HfGeSi2O8 [Imm2], (001) in-plane biaxial strain of +1% | GGA-PBEsol | longest Si–neighbour distance in the first coordination sphere 2.031 Å | out-of-plane strain normal to (001) -0.570 %
Ag3CsO2 [P-3m1], (0001) in-plane biaxial strain of +1.6% | GGA-PBEsol | mean atomic volume 25.1 A^3/atom
rock-salt tantalum(IV) carbide | GGA-PBEsol (remark: without LO-TO splitting) | highest-frequency Γ mode without LO–TO splitting 565 cm⁻¹
GeScInSe4 [I-4m2], (001)-plane biaxial strain: +3%, cell clamped out of plane | PET-MAD-S 1.6 (machine-learned potential) | elastic strain energy 18.78 meV atom⁻¹ | average in-plane stress (tensile positive) 3.809 GPa
Zr2NTe [Pmm2] | GGA-PBE (remark: doubtful) | mean Fermi velocity ⟨vF⟩ 2.896 10⁵ m/s
MoWS4, ultrathin sheet, in-plane εxx = εyy = +1.5% | PBEsol+SOC | conduction band minimum below the vacuum level 4.25 eV
GaInBi2O6 [P-6m2] | MACE-MPA-0 (machine-learned potential) | C44 69.71 GPa | ν_VRH 0.350 | polycrystalline longitudinal sound velocity 4.964 km s⁻¹ | polycrystalline shear wave velocity 2.384 km s⁻¹ | Debye temperature from elastic wave velocities 325.5 K
Fe3CoB4 [C2221] | r2SCAN+rVV10 (remark: doubtful: it includes the strain energy of another functional's geometry) | formation energy -0.25 eV per atom
ZnCdO2 [Cm], (001) in-plane biaxial strain of -3% | r²SCAN | mean atomic volume 13.7 A^3/atom
gold [Fm-3m] | GGA-PBE | C44 27.47 GPa | ν_VRH 0.435 | polycrystalline longitudinal sound velocity 3.021 km s⁻¹ | polycrystalline shear wave velocity 1.022 km s⁻¹ | Debye temperature from elastic wave velocities 132.3 K [experiment: C44 42 GPa (fcc, 298 K), Poisson's ratio 0.42 (fcc, as drawn), longitudinal speed of sound 3.24 km/s (approximate), transverse speed of sound 1200 m/s, or 1.2 km/s (293 K, hard drawn), Debye temperature 170 K (approximate)]
indium monobromide, ultrathin sheet | HSE | theoretical electronic band gap 3.09 eV
Ga3Ge [C2/m] | GGA-PBEsol | average distance from the Ga site to its 6 nearest neighbors 2.754 Å
C15 TaCo2 [Fd-3m], on the lattice of ZrCo2 | DFT-LDA | near-Fermi-level density of states (DOS, window half-width ≈ 0.2 eV) 1.537 states/eV per atom | spin polarization around the Fermi energy -11.62 % | maximum local spin moment 0.240 Bohr magnetons
PtHfSe4 [P2/m] | PBE+D3(BJ) | mean atomic volume 22.4 A^3/atom
Zn3CTe [Pmmm], under an applied pressure of 8 GPa | DFT-LDA | near-Fermi-level density of states (DOS, window half-width ≈ 0.2 eV) 0.202 states/eV per atom
PtMg3Se2Te2 [Pmmm] | GGA-PBE | near-Fermi-level density of states (DOS, window half-width ≈ 0.2 eV) 0.339 states/eV per atom
BiSbSTe2 [R3m], -1% biaxial strain in the (0001) plane | r2SCAN+D4 | elastic strain energy 1.619 meV atom⁻¹ | average in-plane stress (tensile positive) -0.845 GPa
HfGeSiO6 [P2] | GGA-PBEsol | mean atomic volume 18.1 A^3/atom
HfZrVGeO8 [I-4] | GGA-PBEsol | mass density 6.970 g/cm^3 | avg. NN distance rNN 1.851 Å | lattice parameter along the a axis 4.879 Å | lattice parameter c 10.44 Å | average distance from the V site to its 4 nearest neighbors 1.815 Å
lanthanum sesquioxide [P6/mmm] | GGA-PBEsol (remark: without LO-TO splitting) | highest-frequency Γ mode without LO–TO splitting 568 cm⁻¹ [experiment: La2O3 (P-3m1): highest zone-centre phonon 408 cm⁻¹ (single crystal, Raman spectroscopy)]
MgLiRbF4 [P4/mmm] | GW (G0W0@PBE) | theoretical minimum direct band gap 9.449 eV
AuCrO2 [C2/m] | rSCAN | net magnetization 0.00 μ_B/atom
HfWO4 [Cmmm], (001)-plane biaxial strain: +2.4%, cell clamped out of plane | DFT-LDA | near-Fermi-level density of states (DOS, window half-width ≈ 0.2 eV) 0.796 states/eV per atom
TiTaSiGe [Pmm2], -2% uniaxial strain along [010] | GGA-PBEsol | near-Fermi-level density of states (DOS, window half-width ≈ 0.2 eV) 0.474 states/eV per atom | elastic strain energy 1.723 meV atom⁻¹ | axial stress under uniaxial loading (tensile positive) -2.154 GPa